Pb<sub>3</sub>Sn<sub>3</sub>SeS<sub>5</sub> [#8], +1.5% biaxial strain in the (100) plane; HSE; calculated smallest direct gap 1.355 eV; energy relative to the unstrained cell 1.923 meV/atom; mean in-plane stress, positive in tension 0.708 GPa
Rb<sub>2</sub>Sb<sub>2</sub>STe<sub>3</sub> [#1]; r²SCAN; energy of formation -0.67 eV/atom
fluorite-type PtSn<sub>2</sub> [#225], +2% biaxial strain in the (111) plane, other dimensions held; r²SCAN; lowest optical phonon at the zone centre (negative if imaginary) 111.8 cm⁻¹
ordered SrGa<sub>0.5</sub>Al<sub>3.5</sub> [#115]; DFT-LDA; energy of formation -0.27 eV/atom
chalcopyrite magnesium silicon nitride; evGW0@r2SCAN; calculated band gap 5.10 eV; vs expt.: MgSiN2 (wurtzite-type superstructure, orthorhombic, Pna21): band gap 5.6 eV (powder, X-ray absorption and emission spectroscopy)
CsKPdCl4 [Pmmm], -3% biaxial strain in the (001) plane; HSE; calculated band gap 3.19 eV
CaMgIn [I4/mmm]; rMS-RPBEl; density of states within about 0.2 eV of the Fermi level 0.657 states/eV per atom
WNbRuNi [#2]; PET-OMat-S (machine-learned potential); volume 14.7 Å³/atom
RbSnInBr<sub>4</sub>Cl<sub>2</sub> [#5], -1.6% biaxial strain in the (001) plane; HSE; calculated band gap 3.05 eV
MgCuAs [P4/nmm]; GGA-PBEsol; density of states within about 0.4 eV of the Fermi level 0.085 states/eV per atom
CsLiPtF<sub>6</sub> [#149]; GGA-PBEsol; elastic constant C33 46.80 GPa; elastic constant C44 11.43 GPa; Poisson's ratio (Hill average) 0.318; longitudinal speed of sound in a polycrystal 2.867 km/s; transverse speed of sound in a polycrystal 1.481 km/s; elastic Debye temperature 189.0 K
PdPtF<sub>6</sub> [#148]; r2SCAN+rVV10+SOC; volume 12.8 Å³/atom; vs expt.: volume 13.11 Å³/atom (diffraction)
ordered InP<sub>0.4</sub>As<sub>0.6</sub> [#5]; SevenNet-0 (machine-learned potential); shear modulus (Hill average) 20.09 GPa; Young's modulus (Hill average) 52.76 GPa; Poisson's ratio (Hill average) 0.314; Vickers hardness (empirical estimate) 3.033 GPa; longitudinal speed of sound in a polycrystal 3.812 km/s; transverse speed of sound in a polycrystal 1.987 km/s
CdZn<sub>4</sub>S<sub>3</sub>Te<sub>2</sub> [#160], at 2 GPa; Stillinger-Weber (force field); lowest optical phonon at the zone centre (negative if imaginary) 43.03 cm⁻¹
Sc<sub>2</sub>InAlN<sub>4</sub> [#166]; GGA-PBEsol; elastic Debye temperature 713.2 K
La<sub>6</sub>Sb<sub>3</sub>Se<sub>2</sub>S [#12], -1.5% uniaxial strain along [010]; r²SCAN; longest distance from La to its first shell of neighbours 3.225 Å; mean transverse strain 0.153 %
Sr2MoO5 [C2], at 6 GPa; r²SCAN; volume 15.8 Å³/atom
Zn2Cd2Se3Te [Pm]; r²SCAN; lowest optical phonon at the zone centre (negative if imaginary) 26.34 cm⁻¹
Sc2AlN3 [P21/m]; GGA-PBEsol (remark: doubtful); mean electron mass 0.29 m_e
ordered Hf<sub>0.5</sub>Ti<sub>0.5</sub>Ag [#99]; MACE-MPA-0 (machine-learned potential); volume 18.4 Å³/atom
YZn2Al2 [Fmmm]; DFT-LDA; calculated band gap 0.00 eV
Au<sub>5</sub>AgZn [#123]; PET-OMAD-S (machine-learned potential); bulk modulus 136 GPa
RuPdP [#129]; mBEEF; calculated band gap 0.00 eV
HgZn<sub>2</sub>Te<sub>3</sub> [#44]; PET-OMAD-S+D3(BJ) (machine-learned potential) (remark: without LO-TO splitting); top optical phonon 200 cm-1
L12 TiNi<sub>3</sub>; r²SCAN; bulk modulus 211 GPa
AgAsO3 [C2/m]; r²SCAN; calculated smallest direct gap 0.867 eV
HfV<sub>2</sub>N [#129]; WC; density of states within about 0.2 eV of the Fermi level 0.870 states/eV per atom
B<sub>3</sub>NP<sub>2</sub> [#44], +3% uniaxial strain along [010]; GFN1-xTB (tight binding); volume 9.9 Å³/atom
BaZnGa2Ge [I-4m2]; r2SCAN+rVV10; volume 21.8 Å³/atom
tungsten sulfoselenide (WSeS) [#187], 2 + 2 superlattice; r2SCAN+D3(BJ); volume 19.2 Å³/atom
Sr<sub>3</sub>Bi<sub>2</sub>Se<sub>4</sub>Te<sub>2</sub> [#166], on the lattice of Sr3Bi2S4Te2; HISS; calculated smallest direct gap 1.338 eV
Ta<sub>3</sub>Mo<sub>2</sub>Rh [#123]; WC; density of states within about 0.4 eV of the Fermi level 0.660 states/eV per atom